Cs2Ga2BrCl5 (space group P1), +1% biaxial strain in the (001) plane; DFT (PBEsol); lattice parameter a 6.248 angstrom; b 7.294 angstrom; c-axis lattice parameter 8.345 angstrom; density ρ 3.139 g/cc; average nearest-neighbor distance 2.517 angstrom; shortest Cs–neighbor distance in the first coordination shell 3.526 angstrom
MoO2I2 (space group C2/c, no. 15), external pressure of 2 GPa; r2SCAN+rVV10; lattice parameter a 16.73 angstrom; b 3.887 angstrom; c-axis lattice parameter 7.391 angstrom; density ρ 5.410 g/cc; average nearest-neighbor distance 2.144 angstrom; shortest O–neighbor distance in the first coordination shell 1.730 angstrom
CsGeSbI6 (space group P312, no. 149); hybrid DFT (HSE06); lattice parameter a 7.758 angstrom; c-axis lattice parameter 8.811 angstrom; density ρ 3.937 g/cc; average nearest-neighbor distance 3.114 angstrom; shortest Sb–neighbor distance in the first coordination shell 3.027 angstrom; distance from antimony to the furthest atom in its first coordination sphere 3.027 angstrom
Ag2AlAsS4 (space group P1, no. 1), biaxially strained by +0.8% in the (001) plane; DFT (PBEsol); lattice parameter a 5.065 angstrom; b 6.012 angstrom; c-axis lattice parameter 6.412 angstrom; density ρ 4.396 g/cc; average nearest-neighbor distance 2.325 angstrom; shortest S–neighbor distance in the first coordination shell 2.201 angstrom
kotulskite (PdTe); DFT (PBEsol); lattice parameter a 4.160 angstrom; c-axis lattice parameter 5.612 angstrom; density ρ 9.243 g/cc; average nearest-neighbor distance 2.781 angstrom [expt.: a = 4.13, c = 5.66 Å (NiAs type, composition may deviate from nominal), density = 9.18 g/cm³ (kotulskite, nickeline type)]
tetragonal zircon BiVO4, biaxially strained by +1.5% in the (001) plane; hybrid DFT (HSE06); lattice parameter a 7.421 angstrom; c-axis lattice parameter 6.354 angstrom; density ρ 6.149 g/cc; average nearest-neighbor distance 1.827 angstrom; shortest V–neighbor distance in the first coordination shell 1.704 angstrom; distance from vanadium to the furthest atom in its first coordination sphere 1.704 angstrom [expt.: unstrained BiVO4 (I41/amd): a = 7.307, c = 6.466 Å; unstrained BiVO4 (dreyerite, I41/amd): density = 6.25 g/cm³ (X-ray)]
Hf2TaSe4Te2 (space group P3m1), +0.5% uniaxial strain along [1-100]; r2SCAN+D3(BJ); lattice parameter a 3.745 angstrom; c-axis lattice parameter 19.26 angstrom; density ρ 7.895 g/cc; average nearest-neighbor distance 2.687 angstrom; shortest Hf–neighbor distance in the first coordination shell 2.638 angstrom; distance from hafnium to the furthest atom in its first coordination sphere 2.866 angstrom
MgSc4Zr (space group P4/mmm, no. 123); DFT (r2SCAN); lattice parameter a 3.243 angstrom; c-axis lattice parameter 13.74 angstrom; density ρ 3.395 g/cc; average nearest-neighbor distance 3.206 angstrom; mean separation ⟨d⟩ between magnesium and its 12 closest neighbors 3.220 angstrom
GaIn4As3P2 (space group R3m, no. 160), external pressure of 3 GPa; DFT (r2SCAN); lattice parameter a 4.137 angstrom; c-axis lattice parameter 50.93 angstrom; density ρ 5.384 g/cc; average nearest-neighbor distance 2.512 angstrom; shortest Ga–neighbor distance in the first coordination shell 2.419 angstrom; distance from gallium to the furthest atom in its first coordination sphere 2.475 angstrom
Ba4RhAsBr2 (space group P2/m, no. 10); DFT (r2SCAN); lattice parameter a 8.042 angstrom; b 4.659 angstrom; c-axis lattice parameter 8.360 angstrom; density ρ 4.968 g/cc; average nearest-neighbor distance 3.214 angstrom; lattice angle β of the conventional cell 108.8 deg
CaZn3SeTe3 (space group R3m, no. 160), biaxially strained by +0.8% in the (0001) plane; DFT (r2SCAN); lattice parameter a 4.418 angstrom; c-axis lattice parameter 43.47 angstrom; density ρ 4.733 g/cc; average nearest-neighbor distance 2.625 angstrom; shortest Zn–neighbor distance in the first coordination shell 2.466 angstrom; distance from zinc to the furthest atom in its first coordination sphere 2.695 angstrom
CaCuPtSi2 (space group I-4m2, no. 119), biaxially strained by +1.2% in the (001) plane; DFT (r2SCAN); lattice parameter a 4.163 angstrom; c-axis lattice parameter 9.785 angstrom; density ρ 6.951 g/cc; average nearest-neighbor distance 2.563 angstrom; shortest Si–neighbor distance in the first coordination shell 2.391 angstrom; distance from silicon to the furthest atom in its first coordination sphere 2.428 angstrom
Ge5Sn3 (space group R3m, no. 160); DFT (r2SCAN); lattice parameter a 4.260 angstrom; c-axis lattice parameter 41.77 angstrom; density ρ 5.457 g/cc; average nearest-neighbor distance 2.569 angstrom
Nb2BAs (space group P6_3/mmc, no. 194); DFT (r2SCAN); lattice parameter a 3.387 angstrom; c-axis lattice parameter 12.00 angstrom; density ρ 7.564 g/cc; average nearest-neighbor distance 2.387 angstrom
Ru2CoAl4 (space group R-3m, no. 166); DFT (r2SCAN); lattice parameter a 4.144 angstrom; c-axis lattice parameter 19.93 angstrom; density ρ 6.201 g/cc; average nearest-neighbor distance 2.503 angstrom; shortest Co–neighbor distance in the first coordination shell 2.511 angstrom; distance from cobalt to the furthest atom in its first coordination sphere 2.547 angstrom
MgLa2TiO6 (space group C2/m, no. 12), uniaxial strain ε = -1.2% along [001]; DFT (r2SCAN); lattice parameter a 9.616 angstrom; b 5.553 angstrom; c-axis lattice parameter 5.526 angstrom; density ρ 6.123 g/cc; average nearest-neighbor distance 2.042 angstrom; shortest Ti–neighbor distance in the first coordination shell 1.947 angstrom